According to evGW0@PBEsol, orthorhombic LaYO3 (under biaxial strain of +1.2% in the (001) plane) has a theoretical smallest direct gap of 7.953 eV. According to r2SCAN, Cd2 Hg1 S1 Se3 Zn1 in #25 (remark: without LO-TO splitting) has a highest zone-center phonon frequency of 265 cm⁻¹. At the PET-OMat-S (machine-learned potential) level, Al1 Cu4 Sc1 in #216 shows a formation energy of -0.28 eV per atom. At the r2SCAN level, Pt5 Ti1 in #65 shows a lowest optical phonon at the zone centre (negative if imaginary) of 91.78 cm⁻¹. At the SevenNet-l3i5 (machine-learned potential) level, Br1 Te1 Tl3 in #12 shows a lowest optical phonon at the zone centre (negative if imaginary) of 17.13 cm⁻¹. According to MS1, Al1 Pd1 in #198 (under biaxial strain of +1% in the (001) plane) has a density of states within about 0.2 eV of the Fermi level of 0.258 states/eV per atom, an energy relative to the unstrained cell of 2.451 meV/atom and a mean in-plane stress, positive in tension of 2.774 GPa. According to PET-OMAD-S (machine-learned potential), Al2 Pt1 Ru2 Ti1 in #65 has a shear modulus (Hill average) of 107.9 GPa, a Young's modulus (Hill average) of 275.1 GPa, a Poisson's ratio (Hill average) of 0.275, a longitudinal speed of sound in a polycrystal of 5.881 km/s, a transverse speed of sound in a polycrystal of 3.277 km/s and an elastic Debye temperature of 453.5 K. At the r2SCAN level, Cu7 Si1 in #225 (under uniaxial strain of +0.5% in the [110] direction) shows a theoretical band gap of 0.00 eV. According to r²SCAN+D4, BaHBr2 in P2/m has a mean electronic relative permittivity of 3.165 and a long-wavelength refractive index (mean over directions) of 1.779. According to r2SCAN, As5 In6 N1 in #157 (under biaxial strain of +0.5% in the (10-10) plane) has a volume of 26.0 Å³ per atom. According to PET-OMat-S (machine-learned potential), Mg1 Pb2 Se3 in #164 has a volume of 26.9 Å³ per atom. According to LDA, Li3LaSb2 in P-3m1 has a volume of 21.6 Å³ per atom. At the GFN1-xTB (tight binding) level, Al1 B3 P4 in #8 shows a theoretical smallest direct gap of 0.607 eV. According to r2SCAN, B2 Ca1 Hf1 O6 in #167 (under biaxial strain of -1.2% in the (0001) plane) has a theoretical smallest direct gap of 5.713 eV. At the SevenNet-l3i5 (machine-learned potential) level, Cu2SiS3 in Cmc21 (-1% biaxial strain in the (001) plane) (remark: without LO-TO splitting) shows a highest zone-center phonon frequency of 529 cm⁻¹. At the PBEsol level, Al1 B2 Ba1 Ga1 O7 in #146 (under uniaxial strain of -1.2% in the [11-20] direction) shows a mean electronic relative permittivity of 2.632 and a long-wavelength refractive index (mean over directions) of 1.622. According to PBE0, Al2 Si1 Te1 in #122 (strained +1.5% in shear between [001] and [100]) has a theoretical band gap of 2.21 eV. At the PBEsol level, C1 Si1 Ti2 in #123 shows a volume of 12.9 Å³ per atom. At the rev-vdW-DF2 level, TiGeSi in Cmmm shows a density of states within about 0.2 eV of the Fermi level of 0.897 states/eV per atom. According to rev-vdW-DF2, V6MoW3 in Amm2 (on the lattice of Nb6MoW3) has a density of states within about 0.2 eV of the Fermi level of 1.307 states/eV per atom. According to HSE06, Ba2YAuO6 in Fm-3m (remark: doubtful) has a mean electron effective mass of 0.47 electron masses. According to HSE06, Ba1 Cd1 Pd1 Sc1 in #160 has a theoretical band gap of 0.00 eV. According to HSEsol, Al6 Ru1 Si2 in #189 has a theoretical band gap of 0.00 eV. At the HSE06 level, L12 TiIr3 in #221 (+2% biaxial strain in (111), no Poisson relaxation) shows a lowest optical phonon at the zone centre (negative if imaginary) of 115.5 cm⁻¹. At the r2SCAN level, Lu1 O6 Sb1 Sr2 in #12 (lattice fixed to that of Sr2LuBiO6) shows a static dielectric constant of 25.3. As measured, unstrained Lu1 O6 Sb1 Sr2 (cubic) has a static permittivity of 11.3 (at 1 MHz). According to PBEsol, Al2 Se4 Te1 in #87 has a lowest optical phonon at the zone centre (negative if imaginary) of 92.54 cm⁻¹, a mean electronic relative permittivity of 9.559, a long-wavelength refractive index (mean over directions) of 3.092 and a birefringence (extraordinary less ordinary index) of -0.688. According to r2SCAN, CaBiAsO6 in P312 has a volume of 13.1 Å³ per atom. According to PET-OMAD-S+D3(BJ) (machine-learned potential), Be1 Se1 in #129 (under uniaxial strain of +1% in the [100] direction) has a lowest optical phonon at the zone centre (negative if imaginary) of 134.8 cm⁻¹. At the LDA level, As1 In4 P1 Sb2 in #121 shows a formation energy of -0.13 eV per atom. According to HSE06, In1 O2 Sc1 in #194 (remark: without LO-TO splitting) has a highest zone-center phonon frequency of 600 cm⁻¹. At the r²SCAN+D3(BJ)-ATM+SOC level, wurtzite InAs (under uniaxial strain of +1% in the [11-20] direction) (remark: doubtful: the gap is so narrow that the bands may be crossed or inverted) shows a theoretical band gap of 0.08 eV. Experiment gives InAs (wurtzite, P63mc) a band gap of 0.44 eV (nanostructure, 300 K, polarized photocurrent spectroscopy). At the r2SCAN level, Ag1 Al2 La1 Pt2 in #66 shows a formation energy of -0.86 eV per atom.